{"formula": "HfCaBaO4", "sg": "Cmcm, no. 63", "xc": "HSE", "calculated energy gap including spin-orbit interaction [eV]": 5.21, "calculated density [g/cm³]": 6.66, "formation energy ΔEcp relative to the most competing phases [meV/atom]": 66}
{"formula": "Pb12HgZr11O36", "sg": "P1", "xc": "HSE", "calculated energy gap including spin-orbit interaction [eV]": 1.50, "calculated density [g/cm³]": 8.10, "formation energy ΔEcp relative to the most competing phases [meV/atom]": 101}
{"formula": "Ga14ZnGeN16", "sg": "P-42m, no. 111", "xc": "r2SCANh", "calculated energy gap including spin-orbit interaction [eV]": 2.87, "calculated density [g/cm³]": 6.16, "formation energy ΔEcp relative to the most competing phases [meV/atom]": 11}
{"formula": "Cu17AuIn9Ga9O36", "sg": "P3m1", "xc": "r2SCANh", "calculated energy gap including spin-orbit interaction [eV]": 1.59, "calculated density [g/cm³]": 6.62, "formation energy ΔEcp relative to the most competing phases [meV/atom]": 74}
{"formula": "Ga15HfSn7IrO40", "sg": "P1", "xc": "r2SCANh", "calculated energy gap including spin-orbit interaction [eV]": 1.46, "calculated density [g/cm³]": 6.25, "formation energy ΔEcp relative to the most competing phases [meV/atom]": 99}
{"formula": "Zn23Be8PtTe32", "sg": "P-42m", "xc": "HSEsol", "calculated energy gap including spin-orbit interaction [eV]": 0.55, "calculated density [g/cm³]": 5.79, "formation energy ΔEcp relative to the most competing phases [meV/atom]": 42}
{"formula": "TiHf8Li18N18", "sg": "P-3m1, no. 164", "xc": "r2SCANh", "calculated energy gap including spin-orbit interaction [eV]": 2.57, "calculated density [g/cm³]": 7.03, "formation energy ΔEcp relative to the most competing phases [meV/atom]": 7}
{"formula": "Hf11MoN16", "sg": "P-4", "xc": "r2SCANh", "calculated energy gap including spin-orbit interaction [eV]": 0.64, "calculated density [g/cm³]": 12.79, "formation energy ΔEcp relative to the most competing phases [meV/atom]": 164}
{"formula": "Y2Si4N7", "sg": "Cm, no. 8", "xc": "HSE", "calculated energy gap including spin-orbit interaction [eV]": 1.06}
{"formula": "AlGa4Be3Si3BN12", "sg": "Pc, no. 7", "xc": "HSE", "calculated energy gap including spin-orbit interaction [eV]": 5.63, "calculated density [g/cm³]": 4.51, "formation energy ΔEcp relative to the most competing phases [meV/atom]": 73}
{"formula": "ordered Mg2.8125Cd0.1875N2", "sg": "R3, no. 146", "xc": "r2SCANh", "calculated energy gap including spin-orbit interaction [eV]": 2.46, "calculated density [g/cm³]": 3.15, "formation energy ΔEcp relative to the most competing phases [meV/atom]": 32}
{"formula": "Cu4Ga3AlTe8", "sg": "C2", "xc": "HSE", "calculated energy gap including spin-orbit interaction [eV]": 1.21, "lab value": "CuAl0.25Ga0.75Te2 (alloy, I-42d): band gap 1.34 eV (nanostructure)"}